DFT results

| formula | symmetry | system | theory | remark | result | lab value |
|---|---|---|---|---|---|---|
| AgSn | P-3m1, no. 164 | - | LDA | - | density of states within about 0.2 eV of the Fermi level 0.419 states/eV per atom | - |
| PbAlGeH | P3m1, no. 156 | on the lattice of BaAlGeH | revPBE | - | density of states within about 0.2 eV of the Fermi level 0.162 states/eV per atom; mean Fermi velocity 5.144 10⁵ m/s | - |
| Pt | Fm-3m | at 6 GPa | MEAM (force field) | - | volume 14.7 Å³ per atom | Pt (Fm-3m) at ambient pressure: volume = 15.08 Å³/atom (diffraction) |
| InAl2PAs2 | I-4m2, no. 119 | +0.75% biaxial strain in the (001) plane | B3LYP | - | calculated band gap 2.45 eV | - |
| cadmium selenide (CdSe) | Cmc2_1, no. 36 | - | PBE0@PBE | - | calculated band gap 2.12 eV | CdSe (phase not stated): band gap = 1.74 eV (direct, approximate) |
| Na2ClF | P4/mmm, no. 123 | - | WC | doubtful: it includes the strain energy of another functional's geometry | energy of mixing from NaCl and NaF in the Fm-3m structure 125.4 meV/atom | - |
| wurtzite zinc oxide | P6_3mc, no. 186 | -0.5% biaxial strain in the (0001) plane | PW91 | - | energy relative to the unstrained cell 0.532 meV/atom; mean in-plane stress, positive in tension -1.091 GPa | - |
| α-NbPd3 | - | - | PBE | - | volume 15.6 Å³ per atom | volume = 15.01 Å³/atom (diffraction) |
| InAl2As2Sb | I-4m2, no. 119 | - | PET-OMAD-S+D3(BJ) (machine-learned potential) | - | volume 25.8 Å³ per atom | - |
| CsCl-type IrAl | - | at 10 GPa | PBEsol | - | lattice constant a 2.954 Å; density 14.12 g/cm³; mean distance to the nearest neighbour 2.558 Å; shortest distance from Ir to its first shell of neighbours 2.558 Å; longest distance from Ir to its first shell of neighbours 2.558 Å; change in volume -3.624 % | IrAl (B2, Pm-3m) at ambient pressure: a = 2.988 Å (Ir-rich, nominal 49 at.% Al, ingot alloy, XRD); IrAl (Pm-3m) at ambient pressure: density = 13.709 g/cm³ (X-ray) |
| wurtzite cadmium telluride | - | at 3 GPa | rev-vdW-DF2 | - | volume 33.8 Å³ per atom | CdTe (F-43m) at ambient pressure: volume = 34.01 Å³/atom (diffraction) |
| Mg2FeBr6 | Fm-3m, no. 225 | - | LDA | doubtful: it includes the strain energy of another functional's geometry | formation energy -0.91 eV per atom | - |